LAK predicts that HfLa2SrO6 in R-3, no. 148 has a volume of 16.1 A^3/atom.
r2SCAN gives Bi2AgAu2Ni3 in Amm2, no. 38 a volume of 18.0 A^3/atom.
CHGNet 0.3.0 (machine-learned potential) gives NiLaBaSbO6 in Cm, no. 8 a volume of 13.5 A^3/atom.
PET-OMat-S (machine-learned potential) gives PbRb2Te2 in Ibam, no. 72 a volume of 48.7 A^3/atom.
MACE-MPA-0 (machine-learned potential) gives Pt2Rh3Al5 in P4/mmm a volume of 14.0 A^3/atom.
vdW-DF predicts that TeF6 in Im-3m, no. 229 (at 6 GPa) has a volume of 15.5 A^3/atom.
PET-OMat-S (machine-learned potential) predicts that Pb3Hg2S4Se in R3m has a volume of 25.4 A^3/atom.
PET-OMat-S (machine-learned potential) gives Lu3PBi2 in P-3m1, no. 164 (-1.5% biaxial strain in the (0001) plane) a volume of 26.3 A^3/atom.
PBEsol predicts that Sn2Ir in Fm-3m, no. 225 (+0.8% biaxial strain in the (001) plane) has a volume of 21.4 A^3/atom. Experiment gives unstrained Sn2Ir (Fm-3m) a volume of 21.22 Å³/atom (diffraction).
r2SCAN predicts that GaRu2Mn in R-3m, no. 166 (+1.5% biaxial strain in the (10-10) plane) has a volume of 13.5 A^3/atom.
rVV10 gives C11H7N in P21, no. 4 (+1.5% biaxial strain in the (001) plane) a volume of 10.1 A^3/atom. In the lab, unstrained C11H7N (P21) shows a volume of 10.20 Å³/atom (100 K, diffraction).
r²SCAN+D4 predicts that C13H10N4O5 in C2, no. 5 has a volume of 9.6 A^3/atom. When C13H10N4O5 (C2) is measured, the volume is 9.89 Å³/atom (120 K, diffraction).
PBEsol gives CsK5P2 in P3m1 a volume of 35.9 A^3/atom.
r²SCAN+D3(BJ) predicts that Hf2TiSe6 in C2/m (+0.5% uniaxial strain along [010]) has a volume of 24.1 A^3/atom.
r2SCAN predicts that Al2CuIr in Cmme, no. 67 has a volume of 13.3 A^3/atom.
PBEsol gives AlNi3U2 in P63/mmc, no. 194 (+0.8% uniaxial strain along [11-20]) a volume of 14.6 A^3/atom.
MACE-MPA-0 (machine-learned potential) gives AlInZnSeTe3 in P1, no. 1 a volume of 31.7 A^3/atom.
optB88-vdW predicts that Au3Cu3Pt2 in Pm, no. 6 (Pm order with 43% unlike pairs) has a volume of 15.3 A^3/atom.
PET-OMAD-S+D3(BJ) (machine-learned potential) predicts that HgGaBr4 in P-1 (+4.5% biaxial strain in the (001) plane) has a volume of 30.3 A^3/atom.
PBEsol gives PtZrSi3 in P2/m, no. 10 a volume of 16.4 A^3/atom.
LDA predicts that Co2YCaSi in Imm2, no. 44 has a volume of 16.8 A^3/atom.
r2SCAN gives Nb2O5 in Pmma, no. 51 (-1% biaxial strain in the (001) plane) a volume of 12.3 A^3/atom. Experimentally, unstrained Nb2O5 (C2/c) has a volume of 11.91 Å³/atom (diffraction).
r2SCAN gives Cs2AuBi in Cmcm (+3% biaxial strain in the (100) plane) a volume of 46.9 A^3/atom.
PBEsol gives Pb3Ge2Sn in I-4m2 a volume of 33.6 A^3/atom.
r2SCAN gives Pb2Sn2MgCdSe6 in C2 a volume of 26.4 A^3/atom.
MACE-MPA-0+D3(BJ) (machine-learned potential) gives FeGa3 in P42/mnm (+1.5% uniaxial strain along [100]) a volume of 15.3 A^3/atom. Measurements on unstrained FeGa3 (P42/mnm) find a volume of 16.07 Å³/atom (diffraction).
vdW-DF-C09 predicts that Sn2Pb2ZnTe5 in R3m, no. 160 has a volume of 31.1 A^3/atom.
PBEsol gives SnCd5S5Se in Cm, no. 8 a volume of 25.5 A^3/atom.
HSE06 predicts that RhPd3La4 in P-1, no. 2 (+2% biaxial strain in the (001) plane) has a volume of 25.6 A^3/atom.
r2SCAN gives PtZr3Hf3Sb2 in P-62m, no. 189 (+2% biaxial strain in the (0001) plane) a volume of 22.1 A^3/atom.
r2SCAN gives MnTcF6 in Fm-3m (spins alternating (111) planes) (remark: doubtful: a missing or small moment may come from starting with too little spin, or none) a volume of 16.1 A^3/atom.
SevenNet-0 (machine-learned potential) gives Tl2NiNaF6 in I4/mmm, no. 139 (remark: doubtful) a volume of 14.6 A^3/atom.